When Zr4CoPt3Ge4 (space group Pm, #6) is calculated with PET-OMat-S (machine-learned potential), the compression modulus is 161 GPa.

When Am2O2BrCl (space group P4mm, #99) (+1% (100) biaxial strain) is calculated with HSE06, the largest on-site spin moment is 5.975 Bohr magnetons.

When Zn8S5Se2Te (space group P3m1, #156) (-0.75% (0001) biaxial strain) is calculated with PBEsol, the volume is 20.7 Å^3/atom.

We ran LDA on C16H4F6P2S2 (space group P-1, #2) (remark: doubtful: it includes the strain energy of another functional's geometry) and found that its E_f is -0.31 eV/atom.

When Pb3Si13 (space group R3m, #160) (under an applied pressure of 6 GPa) is calculated with PBEsol, the computed band-gap energy is 0.00 eV.

We ran mBEEF on La2Lu2Ge2O (space group I4/mmm, #139) and found that its near-Fermi-level density of states (DOS, window half-width ≈ 0.2 eV) is 0.939 states/eV per atom.

When PtS2 (space group Pnnm) is calculated with HSE06, the near-Fermi-level density of states (DOS, window half-width ≈ 0.2 eV) is 0.112 states/eV per atom.

We ran r²SCAN on HfWO4 (space group I4_1md, #109) (remark: doubtful) and found that its ρ_calc is 9.957 g/cm^3, its average nearest-neighbor distance is 1.991 angstrom and its average Hf-site bond length (6 nearest neighbors) is 2.107 angstrom.

When NaMnAsO4 (space group I-4, #82) is calculated with SevenNet-0 (machine-learned potential), the lowest q = 0 optical phonon frequency ν_opt (minus sign if imaginary) is 118.4 cm⁻¹.

When Pb5Zn2Se3Te4 (space group Imm2, #44) is calculated with PET-MAD-S 1.6 (machine-learned potential), the E_f is -0.47 eV/atom.

We ran r²SCAN+D4 on Sb2S2Te (space group I4/mmm, #139) and found that its computed band-gap energy is 0.00 eV.

We ran HSE06+BSE on C2Cl3N (space group Cmc21) (at 3 GPa) and found that its E_b^exc of the direct-exciton ground state is 2.009 eV, its energy of the lowest optically active exciton is 4.813 eV and its real part of the complex refractive index at 589 nm with excitonic effects is 1.830.

When Ag2CuSnTe4 (space group Fmm2) is calculated with r²SCAN, the volume is 30.8 Å^3/atom.

When Ta2AgO6 (space group P-1, #2) is calculated with LDA (remark: doubtful: a missing or small moment may come from starting with too little spin, or none), the near-Fermi-level density of states (DOS, window half-width ≈ 0.2 eV) is 0.292 states/eV per atom.

We ran BEEF-vdW on Mg2Sc2Co (space group I4/mmm, #139) (under an applied pressure of 8 GPa) and found that its electron spin polarization in an energy window around E_F is 2.02 %, its largest on-site spin moment is 0.748 Bohr magnetons, its magnetocrystalline anisotropy K per atom (K > 0 for an easy axis) is 0.000 meV per atom, its magnetocrystalline anisotropy energy density (positive for an easy axis) is -0.003 MJ/m³ and its local orbital moment on the most magnetic species is 0.034 Bohr magnetons.

When In3BP4 (space group Amm2) is calculated with GFN1-xTB (tight binding), the volume is 22.7 Å^3/atom.

When Mg4Ta2Ni3Pd3 (space group P4/mmm, #123) is calculated with HSE06, the near-Fermi-level density of states (DOS, window half-width ≈ 0.4 eV) is 0.377 states/eV per atom.

We ran LDA on zinc selenide (ZnSe) (space group Fm-3m, #225) and found that its volume is 18.3 Å^3/atom. When ZnSe (F-43m) is measured, the volume is 22.55 Å³/atom (diffraction).

When Mo3NbSe8 (space group P-6m2, #187) is calculated with MS-PBEl, the near-Fermi-level density of states (DOS, window half-width ≈ 0.4 eV) is 0.229 states/eV per atom.

We ran SevenNet-l3i5 (machine-learned potential) on MnZn2Al6 (space group P-62c, #190) and found that its lowest q = 0 optical phonon frequency ν_opt (minus sign if imaginary) is 48.25 cm⁻¹.

We ran ωB97X on HgCd3S3Te (space group P3m1) and found that its computed min. direct gap is 4.329 eV.

When FeNi4Cu2 (space group C2/m) is calculated with PBEsol (remark: without LO-TO splitting), the highest optical phonon frequency at Γ is 284 cm⁻¹.

When Ta2TiMo5 (space group I4/mmm, #139) is calculated with r²SCAN, the ρ_calc is 11.46 g/cm^3, the average nearest-neighbor distance is 2.744 angstrom, the lattice parameter a is 4.505 angstrom, the cell parameter along the c axis is 12.70 angstrom and the average Ti-site bond length (8 nearest neighbors) is 2.741 angstrom.

When HfTi4S10 (space group P-3m1, #164) (+1.5% (0001) biaxial strain) is calculated with HSE06+D3(BJ), the computed band-gap energy is 0.89 eV.

We ran HSE06 on Ba3Au2P4 (space group C2/m, #12) and found that its computed band-gap energy is 0.00 eV.

When Ni9ZnP2 (space group P4/mmm, #123) is calculated with PBEsol+DMFT, the largest persistent d-electron local moment in the paramagnet is 0.178 Bohr magnetons, the maximum instantaneous local moment of a d shell is 1.016 Bohr magnetons and the mass enhancement m*/m is 1.616.

When Ti3Al3CN5 (space group P3m1, #156) is calculated with r²SCAN+rVV10 (remark: doubtful: it includes the strain energy of another functional's geometry), the E_f is -1.55 eV/atom.

When Ba2TiOS3 (space group Immm, #71) (cell parameters taken from Ba2HfOS3) is calculated with HSEsol, the computed min. direct gap is 1.720 eV.

We ran r²SCAN on PdCuZn4 (space group C2/m) and found that its near-Fermi-level density of states (DOS, window half-width ≈ 0.2 eV) is 0.263 states/eV per atom.

We ran BEEF-vdW on Pd6AuCu2Sn3 (space group Pmmm, #47) (-0.75% (010) biaxial strain) and found that its volume is 16.7 Å^3/atom.

We ran mBJ on Pb3ZrTiSnO9 (space group Cm, #8) (-1% (010) biaxial strain) and found that its direction-averaged hole mass m_h (harmonic mean) is 0.804 m_e.

We ran PBEsol on TaCu3 (space group Fm-3m) and found that its compression modulus is 195 GPa.